First-principles data

## BiNbO4 (Cmmm)
PBE0 results
theoretical smallest direct gap: 2.998 eV
experiment: BiNbO4 (P-1): optical gap = 3.36 eV (at an unstated temperature, by diffuse reflectance, on a polycrystal)

## Cd3F2Br4 (I4/mmm)
GGA-PBE results
theoretical smallest direct gap: 1.693 eV

## tetragonal Zn$_5$S$_4$Se (I-4m2, No. 119), biaxial ε$_∥$ = +2.4%, (001) plane
HSEsol results
theoretical smallest direct gap: 2.819 eV

## hexagonal InGaSe$_2$ (P-6m2, No. 187)
GW (G₀W₀@PBEsol) results
theoretical smallest direct gap: 1.161 eV

## Ba2TiSnO6 (P4/mmm), +2.4% biaxial strain in the (001) plane, other dimensions held
GGA-PBEsol results
theoretical smallest direct gap: 2.550 eV

## cubic PbCaHfSnO$_6$ (F-43m, No. 216)
DFT-LDA results
theoretical smallest direct gap: 3.268 eV

## Ce2SnPbO6 (R3), +3% biaxial strain in the (0001) plane
GGA-PBE results
theoretical smallest direct gap: 1.615 eV

## B1 AlN
GW (G₀W₀@PBE) results
theoretical smallest direct gap: 7.566 eV
experiment: AlN (F-43m): smallest direct gap = 5.93 eV (film, spectroscopic ellipsometry)

## CuAu-I AlInAs$_2$
PBEsol+D3 results
theoretical smallest direct gap: 0.765 eV

## Al4TeSe2S (P3m1)
PBE+D3(BJ) results
theoretical smallest direct gap: 1.234 eV

## pseudobrookite Fe$_2$TiO$_5$, biaxial ε$_∥$ = -1.5%, (100) plane
GGA-PBEsol results
remark: doubtful
theoretical smallest direct gap: 0.507 eV
experiment: unstrained Fe2TiO5 (alloy, Cmcm): smallest direct gap = 2.16 eV (diffuse reflectance)

## GeSi3O8 (C2), -1% biaxial strain in the (100) plane
r²SCAN results
theoretical smallest direct gap: 5.703 eV